Simulation summary

crystal  space group  system  functional  computed electronic band gap [eV]  experiment
Na3ScCl6  R-3  -  M06-2X  8.74  -
KMg4P3  P4/mmm  -  GGA-PBEsol  1.11  -
SrAg4In  F-43m  -  HISS+SOC  0.00  -
PdPbF6  R-3  -2% biaxial strain in the (0001) plane  GW (G₀W₀@HSE06)  5.23  -
SnSi3O8  Cmmm  -  evGW0@r2SCAN  6.43  -
scandium orthoarsenate  Cmmm  -  DSH  3.96  -
BeGaAlSe4  I-4  +0.8% biaxial strain in the (001) plane  TASK  3.08  -
Ca3In3S3ICl2  Cm  -  LDA (VWN)  2.03  -
Sc3PtGa5  P-62m  -  DFT-LDA  0.00  -
SrBePH  P3m1  -  HSE  2.12  -
Ga6P2AsSb3  P3m1  +1.2% uniaxial strain along [0001]  LC-ωPBE  4.40  -
scheelite-type CaMoO4  I41/a  -  HSE  4.83  band gap = 4.5 eV (tetragonal scheelite, single crystal, optical absorption)
CaMg3As2N6  P1  -  HISS+SOC  4.78  -
half-Heusler TiNiGe  F-43m  -  GW (G₀W₀@PBE)  0.97  -
CsKAs2O4  C2  -  HSE  3.90  -
plumbous oxide  P2_13  -  WC  2.12  PbO (phase not stated): band gap = 2.8 eV